First-principles data

altaite (PbTe), neutral V_Pb, 32-atom simulation cell, Te-rich chemical potentials / MACE-MPA-0 (machine-learned potential) / energy of formation 0.8 eV
orthorhombic NiGe (space group Pnma), (010) surface, 5.1 Å film / PBEsol / E_vac − EF 4.6 eV
tsumoite (BiTe), Sr_Bi (site 3 of 3), 1-in-18 replacement / CAM-B3LYP (remark: doubtful: a missing or small moment may come from starting with too little spin, or none) / net spin magnetization integrated over the cell 0.000 μ_B / largest single-site spin moment (m_max) 0.000 μ_B
(11-20) CaNiO3 surface (space group R-3c, #167), d_slab = 5.3 Å / HSE06 / EA 5.7 eV
Cl6LiPbRb (space group P312, #149) / PET-MAD-S 1.6 (machine-learned potential) / E_f -1.5 eV/atom
Ag6O8Te (space group R-3, #148), neutral V_Ag, cell size N_atoms = 30 / r2SCAN / DOS within ~0.4 eV of EF 0.375 states/eV per atom
TiS (space group P63/mmc), Ag substituting for Ti, 1 in 18 / HSE06 / DOS within ~0.4 eV of EF 0.431 states/eV per atom
(11-20) Co3Ni2Ru2 surface (space group R3m, #160), d_slab = 5.1 Å / r2SCAN / DOS within ~0.2 eV of EF 1.073 states/eV per atom / spin polarization near EF -21.00 % / largest single-site spin moment (m_max) 2.124 μ_B
O4ScTa (space group P21, #4) / MACE-MPA-0 (machine-learned potential) / E_f -3.3 eV/atom
wolframite-type MgO4W (space group P2/c, #13), Ag_W, 1-in-4 replacement / r2SCAN / net spin magnetization integrated over the cell 1 μ_B / largest single-site spin moment (m_max) 0.411 μ_B
(100) I2PdSe surface (space group P-1, #2), d_slab = 12.3 Å / PBEsol / EA 5.2 eV
Sr2CuO3 (space group Immm), La substituting for Sr, 1 in 10 / HSE06 / energy of substitution -1.9 eV
BaGe2Rh2 (space group I4/mmm, #139), As_Ge, with 25% arsenic / BEEF-vdW / DOS within ~0.4 eV of EF 0.468 states/eV per atom
USbTe (space group P4/nmm) / PBEsol+SOC / magnetization M 0.7 μB per atom; vs measured: saturation moment per atom 0.6433 μB (2 K, vibrating-sample magnetometry)
C7Ta4Zr3 (space group P1, #1), neutral C_i, 42 atoms per supercell, pure elements as reference / r2SCAN / energy of formation 4.2 eV
(100) Co5MnZn2 surface (space group I4/mmm, #139), d_slab = 4.0 Å / HSE06 (remark: doubtful: it includes the strain energy of another functional's geometry) / surface formation energy 1.3 J m-2
Ac2S2Te (space group P-3m1, #164) / PBEsol / bulk modulus K 54 GPa
Ni7Pt5 (space group C2/m, #12) / r2SCAN / mean atomic volume 13 Å³ per atom
(110) Br6Fr2KY surface (space group Fm-3m, #225), d_slab = 8.2 Å / HSE06 / surface formation energy 0.1 J m-2
(010) LaN2OTa surface (space group Pbcm, #57), d_slab = 11.2 Å / HSE06 / theoretical band gap 2.6 eV; vs measured: bulk LaN2OTa (perovskite): optical gap 2.0 eV (powder, 298 K, diffuse reflectance onset)
AlGeSc (space group P4/nmm, #129), neutral V_Al, cell size N_atoms = 24 / r2SCAN / average outward breathing displacement of the defect's nearest neighbours -0.060 angstrom / maximum host-atom displacement Δr_max 0.131 angstrom
(100) Al3Co surface (space group P42/mnm, #136), d_slab = 12.4 Å / r2SCAN / avg. NN distance rNN 2.348 angstrom / extent of the slab's atomic coordinates along the surface normal 10.90 angstrom / min. internuclear distance 2.299 angstrom
(100) BaGa2Pt2 surface (space group P4/nmm, #129), d_slab = 6.7 Å / MACE-MPA-0 (machine-learned potential) / surface formation energy 0.7 J m-2
orthorhombic perovskite BaO3Ti, Au_Ti, 1-in-6 replacement / PBEsol / lattice parameter a 3.958 angstrom / b 5.698 angstrom / c-axis lattice parameter 5.701 angstrom / average of the 6 shortest interatomic distances from the doping site 2.090 angstrom / ΔV_atom/V_atom 1.310 %